According to DFT-r2SCAN, InGa2As3 in Imm2 has a volume per atom of 24.6 Å³/atom.
At the MACE-MPA-0 (machine-learned potential) level, KBi2 in Fd-3m shows a polycrystalline longitudinal sound velocity of 2.315 km s⁻¹, a shear sound speed (polycrystalline) of 1.097 km s⁻¹ and a θD^el of 110.5 K. Experiment gives KBi2 (Fd-3m) a Debye temperature of 123.4 K (single crystal, calorimetric, low-temperature specific heat).
At the DFT (LDA) level, 4H-SiC (under biaxial strain of -3.6% in the (0001) plane, other dimensions fixed) shows a calculated electronic band gap of 1.90 eV. In the lab, unstrained SiC (4H, P63mc) shows a band gap of 3.26 eV (below 5 K).
According to DFT-PBEsol, TiMoRu2 in P4/mmm has a bulk modulus K of 267 GPa.